Calculated properties

Ag2HgF5 (space group C2/c) | r²SCAN | volume: 15.1 Å³ per atom
trigonal C1 Ru16 (space group P-3m1), spin polarisation off | r²SCAN | calculated band gap: 0.00 eV
LiAg7Ga8O16 (space group P1) | r2SCANh | formation energy: -1.46 eV per atom
trigonal Hf2 N3 Sc1 (space group P-3m1) | r²SCAN | surface energy of the lowest termination of the easiest face: 1.64 J/m² | work function of the lowest termination of the easiest face: 1.93 eV
trigonal ordered MoSe0.5S1.5 (11-20) (space group P3m1) | the study of adsorption in HSE06 (starting from r2SCAN+rVV10's structures) | adsorption energy of CO by HSE06: -1.70 eV
triclinic P16 Re1 Sb16 Sn16 Zn15 (space group P1) | r2SCAN+rVV10 | volume: 26.4 Å³ per atom
Sr3MoO6 (space group R-3), interstitial Zn | r2SCAN, against HSE06's band edges | defect's deepest level, from the nearer band edge: 1.49 eV
BaSn2Br6 (space group P-31m), (0001) surface | HSE06, as a correction to r2SCAN+rVV10 | ionisation energy by HSE06: 5.52 eV | electron affinity by HSE06 at the most stable face: 2.20 eV
tetragonal Zn2TiO4 (zinc orthotitanate) (space group P4_322) | HSE | calculated band gap: 4.16 eV; vs experimental value: Zn2TiO4 (cubic inverse spinel, Fd-3m): optical gap = 3.44 eV (direct Tauc plot, phase assigned within multiphase powder, diffuse reflectance Tauc plot)
MgTiPt2 (space group P4/mmm) | r²SCAN (remark: the magnetic order is undecided) | largest atomic moment: 0.57 μB | magnetisation: 0.00 T | size of the spin polarisation at Fermi level: 0.00 % | lead of parallel spins over the best other order: -4 meV per magnetic atom
Ni5CuSi3 (space group P63/mcm) | r²SCAN | volume: 10.8 Å³ per atom
hexagonal C1 Si1 Ta2 (space group P6_3/mmc), isolated Cr solute atom | r²SCAN | heat of solution of Cr: 0.37 eV | heat of solution of Cr at saturation: 0.72 eV | change of volume by one atom of Cr: -4.2 Å³
cubic Cu7 Si1 (space group Fm-3m) | r²SCAN | density: 8.53 g/cm³ | energy above competing phases: 12 meV/atom | cohesive energy: 4.03 eV/atom | states at Fermi level: 0.23 per eV per atom
gray tin (tin) | r2SCAN+rVV10 (remark: with most of the surface rearranged) | elongation of the equilibrium shape: 1 | flatness of the equilibrium shape: 1 | mean surface energy of the equilibrium shape: 0.784 J/m² | formation energy of a 5 nm particle: 0.209 eV per atom | sphericity of the equilibrium shape: 0.98; vs experimental value: Sn (I41/amd): mean surface energy = 0.673 J/m² (at melting point, in vacuum, zero creep)
tetragonal O1 Sc3 Zr1 (111) (space group P4/mmm) | r2SCAN+rVV10 | work function: 3.87 eV
scheelite SrWO4 (space group I41/a), (001) surface | r²SCAN | adsorption energy of H2O on a metal or metalloid ion: -0.81 eV | adsorption energy of NH3 on a metal or metalloid ion: -0.74 eV | adsorption energy of H2O on a metal or metalloid ion less that of NH3: -0.07 eV
TbTeBr (space group Pmmn) | rev-vdW-DF2 | volume: 34.7 Å³ per atom
trigonal Cu1 Mn2 O6 (space group P-31m) | r2SCAN+U+rVV10 | density: 5.32 g/cm³ | energy above competing phases: 150 meV/atom | states at Fermi level: 0.40 per eV per atom
beta-K2SO4-type rubidium molybdate (013) | r²SCAN | surface energy: 0.26 J/m²
hexagonal Fe2 Y1 (space group P6_3/mmc) | r²SCAN | density: 6.59 g/cm³ | energy above competing phases: 63 meV/atom | cohesive energy: 4.44 eV/atom | states at Fermi level: 0.99 per eV per atom
hexagonal B1 Na1 Pt3 (0001) (space group P6/mmm) | r²SCAN | work function: 3.97 eV
hexagonal O2 Rb1 Sc1 (space group P6_3/mmc) | an optimally tuned hybrid (PBE-based) | tuned share of exact exchange at short range: 25.8 % | spread of the Wannier function that it's tuned on: 1.37 Å²
tetragonal Fe2 O7 Sr3 (space group I4/mmm) | r2SCAN, for its lowest face | surface energy: 0.64 J/m² | work function: 2.89 eV
lammerite (copper arsenate) (space group P2_1/c), neutral oxygen vacancy defect (Vac_{O}), at the O-rich extreme | r²SCAN | formation energy: 1.97 eV
CdNi7C32O32 (space group R3) | G0W0 with spin-orbit coupling | calculated band gap: 4.30 eV
monoclinic double perovskite strontium yttrium niobate | HSE | calculated least direct gap: 4.92 eV | calculated band gap with spin-orbit coupling: 4.89 eV; vs experimental value: band gap = 3.9 eV (powder, diffuse reflectance)
tetragonal K4 O10 Ta3 (space group I4/mmm), neutral oxygen vacancy defect (Vac_{O}) | r²SCAN | change of the net moment by a vacancy: -2.16 μB
monoclinic Hf1 Mo1 Sb4 (space group Cm) | r2SCANh | magnetic moment: 0.00 μB per atom
trigonal Mo2C (dimolybdenum carbide) (space group P-31m), isolated V solute atom | r²SCAN | heat of solution of V: -0.81 eV | heat of solution of V at saturation: 0.14 eV | change of volume by one atom of V: -2.3 Å³
cubic Al3 C1 Nb3 (211) (space group Fd-3m) | r²SCAN | surface energy: 2.17 J/m²
monoclinic Ca6 O1 Zn2 (space group P2_1/c) | r2SCAN+rVV10 | density: 2.65 g/cm³ | energy above competing phases: 65 meV/atom | cohesive energy: 2.94 eV/atom | states at Fermi level: 0.85 per eV per atom
tetragonal La1 Pd1 Sb2 (201) (space group P4/nmm) | r²SCAN (remark: perhaps lowered by a distortion) | surface energy: 0.80 J/m²